Calculated properties

Crystal	Space group	System	Theory	Remark	Result	expt.
C3HClTe3	P2_1/c	pressure: 4 GPa	DSH	-	computed E_gap 1.24 eV	-
KCdCO3F	P-6m2	pressure: 1.5 GPa	PBEsol	-	computed smallest direct gap 1.979 eV	KCdCO3F (P-6m2) at ambient pressure: optical gap = 5.11 eV (powder, diffuse reflectance)
Ni3Au2CuSn2	Pm	uniaxial [100] strain of +2.4%, laterally clamped	HSE06	-	computed E_gap 0.00 eV	-
Sr4CuAuAs2	P4/mmm	P4/mmm order with 100% unlike pairs	r2SCAN	-	volume 27.2 Å3/atom	-
carbon diselenide	P4_2/mnm	[110]–[001] shear strain: +1.5%	PBEsol+D3	-	total energy per atom referenced to zero strain 0.138 meV atom⁻¹; tangential stress 0.083 GPa	-
PtSeS	Pm	Pm order with 50% unlike pairs	HSE06+D3	-	computed E_gap 0.99 eV	-
MgWS4	P2/c	-	r2SCAN	-	theoretical density 4.553 g/cc; average nearest-neighbor distance ⟨d_NN⟩ 2.324 Å; lattice parameter a 5.697 Å; lattice parameter b 7.168 Å; c lattice constant 6.008 Å; angle β between the conventional lattice vectors a and c 90.70 °	-
C7H5NS5	P-1	-1% uniaxial strain along [100]	HISS	doubtful	hole effective mass m_h* harmonically averaged over directions 1.651 m0	-
HfTa2Te6	C2/m	pressure: 3 GPa	rev-vdW-DF2	-	volume 25.7 Å3/atom	-
Co2PdAl4	Imm2	-	r2SCAN	-	bulk modulus 148 GPa	-
Sn4PbSe5	I4/m	under uniaxial strain of +2.4% in the [100] direction	PBEsol	-	total energy per atom referenced to zero strain 4.292 meV atom⁻¹; applied uniaxial stress (σ > 0 for tension) 2.126 GPa	-
NiMoCl6	R-3	-	SOGGA	-	volume 19.7 Å3/atom	-
SrSc2S4	I422	-	PBEsol	doubtful: the cell is unstable against strain in DFT	C11 57.48 GPa; C12 8.66 GPa; C13 13.93 GPa; C33 124.6 GPa; C44 -6.51 GPa	-
CaZnBiSb	I4/mmm	keeping the SrZnBiSb lattice	PBEsol	-	Voigt–Reuss–Hill shear modulus 15.31 GPa; E_Hill 39.26 GPa; C11 62.53 GPa; C12 38.70 GPa; C13 15.91 GPa; C33 31.93 GPa	-
Co2NiIn2	R3m	-	HSE06	-	DOS near E_F (about ±0.2 eV) 0.305 states/eV per atom; spin polarization ratio near the Fermi energy -29.85 %; largest single-site spin moment (m_max) 1.974 μB	-
lead dioxide	I4_1/amd	-	PBEsol	-	DOS near E_F (about ±0.2 eV) 0.527 states/eV per atom	-
MgMnCl4	P2/m	-	rev-vdW-DF2	-	bulk modulus 24 GPa	-
NdCuSn3	I4mm	-	HSE12	not the ground state; doubtful	DOS near E_F (about ±0.2 eV) 0.334 states/eV per atom; spin polarization ratio near the Fermi energy 8.88 %	-
B2 CoGa	Pm-3m	+2.4% uniaxial strain along [001]	r2SCAN	doubtful: the average over energy may be far from the value at the Fermi level itself, and can even change the other way	DOS near E_F (about ±0.2 eV) 0.556 states/eV per atom	-
Ti2TaCo	Ama2	-	RPA@r²SCAN	-	formation energy per atom -0.08 eV atom⁻¹	-
Ca2IrO4	I4/mmm	-	PBEsol	-	bulk modulus 163 GPa	-
Cs2NiTeO6	P-3m1	pressure: 16 GPa	PET-MAD-S 1.6 (machine-learned potential)	-	volume 14.2 Å3/atom	-
AgCd2GaS4	Pm	keeping the AgCd2GaSe4 lattice	HSE06	-	computed smallest direct gap 0.635 eV	unstrained AgCd2GaS4 (Pmn21): band gap = 2.28 eV (single crystal, 297 K, optical absorption edge)
Cu3AuSn6	R-3m	-	r²SCAN+SOC	-	volume 21.4 Å3/atom	-